Within r2SCANh, C12H8AuN5O3 [C2, no. 5] is found to have a calculated band gap Eg of 2.26 eV.
Within optB86b-vdW, LaIr2In2 [I4/mmm, no. 139] is found to have a calculated band gap Eg of 0.00 eV.
InYSe2 [Cccm, no. 66] was studied in WC (remark: doubtful: it includes the strain energy of another functional's geometry), where its ΔHf equals -1.16 eV atom⁻¹.
Within rSCAN, GaAl3B2N6 [P3m1] (remark: doubtful: it includes the strain energy of another functional's geometry) is found to have a ΔHf of -1.03 eV atom⁻¹.
Sr2NiO2Br2 [I4/mmm, no. 139] (antiferromagnetic order between adjacent (110) planes) was studied in rev-vdW-DF2, where its DOS within ~0.4 eV of EF equals 0.634 states/eV per atom, its largest local spin magnetic moment μ_spin equals 0.000 μ_B and its energy with respect to the ferromagnetically initialized state equals 19.03 meV per Ni atom.
HfRh [P4/mmm] (on the lattice of NbRh) was studied in DFT (LDA), where its DOS within ~0.2 eV of EF equals 0.852 states/eV per atom and its mean magnitude of the group velocity on the Fermi surface equals 6.213 10⁵ m/s.
Ti [R-3m] (+1.6% uniaxial strain along [1-100]) was studied in MEAM (force field), where its V/N equals 17.7 Å^3/atom. In experiments on unstrained Ti (P63/mmc), the volume is 17.66 Å³/atom (diffraction).
KMgIrCl6 [P312, no. 149] was studied in optB88-vdW, where its calculated minimum direct energy gap equals 2.348 eV.
Within DFT-r2SCAN, K4NiP2 [R-3m, no. 166] (remark: not the ground state) is found to have a V/N of 32.9 Å^3/atom.
Ge3SnSeTe3 [R3m] was studied in DFT-PBEsol (remark: without LO-TO splitting), where its highest optical phonon frequency at Γ equals 172 cm^-1.
ScGaBr6 [Fm-3m] (on the lattice of YGaBr6) was studied in LAK, where its effective mass of electrons equals 0.25 m_e.
LuCuCoP2 [I-4m2, no. 119] was studied in DFT-HSE06, where its DOS within ~0.2 eV of EF equals 0.198 states/eV per atom.
Ni2Cu4Al9 [P-3m1, no. 164] (at a pressure of 20 GPa) was studied in MS-PBEl, where its V/N equals 12.6 Å^3/atom.
MgAuCl3 [R-3] was studied in DFT-r2SCAN (remark: doubtful: it relaxed to a cell whose proportions differ from the given one's by over 8%), where its V/N equals 22.5 Å^3/atom.
Within HSE06+D3(BJ), C14H16Cl2N2O6 [P-1, no. 2] (at a pressure of 4 GPa) (remark: doubtful) is found to have a hole effective mass mh* harmonically averaged over directions of 3.106 m_e.
Within PET-OMat-S (machine-learned potential), WRu3 [Imm2, no. 44] is found to have a bulk modulus of 274 GPa.